According to MACE-MPA-0 (machine-learned potential), Ni3Pt [Pm-3m, no. 221] (at the lattice parameters of Ni3Fe) has a bulk modulus of 366 GPa.
At the PET-OMat-S (machine-learned potential) level, rock-salt YS shows a bulk modulus of 92 GPa. In the lab, it shows a bulk modulus of 93 GPa (powder, high-pressure energy-dispersive XRD).